DFT results

With LDA, we obtain for ordered Si₀.₂₅Ge₀.₇₅O₂ (P3m1) (remark: doubtful: the cell and its end members may not have kept one structure) a mixing energy relative to SiO₂ and GeO₂ in the P63/mmc structure of 13.01 meV/atom.
Calculations on Hg₂PI (R3m) with LDA (remark: doubtful) yield a density of states N(E) averaged over approximately E_F ± 0.2 eV of 0.073 states/eV per atom.
Calculations on Zr₃O (P6₃22) with PBEsol yield a density of states N(E) averaged over approximately E_F ± 0.4 eV of 0.687 states/eV per atom.
Calculations on HgPb₂SnS₄ (P2/m) with PBE yield a density of states N(E) averaged over approximately E_F ± 0.4 eV of 0.152 states/eV per atom and a maximum zone-centre phonon frequency ω_max of the modelled cell of 228.6 cm⁻¹.
With PBEsol, we obtain for neutral Cdᵢ in zinc-blende CdO (calculated in a cell of 32 atoms) a maximum host-atom displacement Δr_max of 1.459 Å.
Calculations on the tr3-CaSi₂ (11-20) surface (slab thickness = 7.6 Å) with r2SCAN yield a mean nearest-neighbour distance of 2.540 Å, a slab thickness between the outermost nuclei of 5.854 Å and a shortest interatomic contact of 2.304 Å.
With PBEsol, we obtain for C substituting for B in Nb3B2 (P4/mbm) (1 in 12) (remark: doubtful: it includes the strain energy of another functional's geometry) a substitution energy E_sub of 0.97 eV.
With PBE+D3, we obtain for Ca4SnPbO8 (P2/m) a maximum zone-centre phonon frequency ω_max of the modelled cell of 557.5 cm⁻¹ and a mixing energy relative to Ca₂PbO₄ and Ca₂SnO₄ in the Pbam structure of 2.294 meV/atom.
With PBEsol, we obtain for the TaTiSi₂ (010) surface (Cmmm) (slab thickness = 11.4 Å) a calculated band gap E_g of 0.00 eV.
Calculations on Na_Li in rock-salt LiH (on 1 of 27 sublattice sites) with PBE yield a substitution energy E_sub of 0.90 eV.
With PBE, we obtain for the FePd (10-10) surface (R-3m) (slab thickness = 5.5 Å) a specific surface energy of 1.63 J/m².
Calculations on AlGa3N4 (P3m1) with PBE yield a calculated largest E_g near the Fermi energy of 2.352 eV and a calculated energy gap between occupied and unoccupied states of 2.352 eV. In the lab, AlGa3N4 (alloy, P63mc) shows a band gap of 3.95 eV (film, 106 nm, 300 K, spectroscopic ellipsometry).
With PBEsol, we obtain for the MnCoB₄ (110) surface (Pmm2) (slab thickness = 4.7 Å) a vacuum work function of 5.19 eV.
With PBE, we obtain for cubic BaF₂ a V/N of 20.6 Å3/atom. Experimentally, it has a volume of 19.86 Å³/atom (diffraction).
Calculations on hexagonal Gd2O3 (P-3m1) with PBE yield a net spin moment of 2.80 μB/atom.
Calculations on Ba (Im-3m) with LDA (VWN) yield a density of states N(E) averaged over approximately E_F ± 0.4 eV of 1.411 states/eV per atom.